Crystal; Symmetry; measured; Method; Theoretical band-gap energy [eV]
Al3AgAs2Te2; P-4m2; -; DD-RSH-CAM with spin-orbit coupling; 1.70
ZrY2O5; C2/c; -; HSE06; 4.88
orthorhombic ZnCu2SiSe4; -; band gap 2.2 eV (wurtz-stannite, 300 K, indirect); HSE06; 1.73
Ge2SiS6; C2/c; -; HSE06; 2.88
AlZnSbTe; Pca2_1; -; PBEsol; 1.23
TiCr3N4; Pm-3m; -; r2SCAN; 0.00
BeB2C2; Pmmn; -; HSE06; 1.09
Al2Ag4Y; I4/mmm; -; r2SCAN; 0.00
Ruddlesden–Popper TiLaNaO4; -; -; DD-RSH-CAM with spin-orbit coupling; 5.91
AlGeSe; R-3m; -; HSE06; 1.40
MgSc2O; P6_3/mmc; -; r2SCAN+rVV10; 0.00
SrLi2GeO4; I-42m; -; HSE06; 6.04
InF3; R-3c; band gap 8.2 eV; HSE06; 6.32
baddeleyite-type NbON; P21/c; NbON (P21/c): band gap 2.1 eV (film); r2SCANh; 2.71
LiNbO3-type MgTiO3; R3c; MgTiO3 (geikielite, R-3): band gap 3.7 eV; HSE06; 5.12
AgInS2; Pna21; band gap 2.01 eV (10 K, photoluminescence); DD-r2SCANH with spin-orbit coupling; 1.91
YTi2O5; Pmmn; -; r2SCAN; 0.19
In2MgS4; Imma; -; DD-RSH-CAM with spin-orbit coupling; 2.45
GaInAg2S4; I-4; -; HSE06; 1.83
Sn2Ti3O10; Cmm2; -; r2SCAN+rVV10; 2.20
Zn2SrAs2; P-3m1; -; HSE06; 1.15
α-KNO3; Pnma; -; r2SCAN+rVV10; 3.45
InCdAsS; R3m; -; DD-r2SCANH with spin-orbit coupling; 0.98
SiSeS; P2_1/c; -; HSE06; 3.56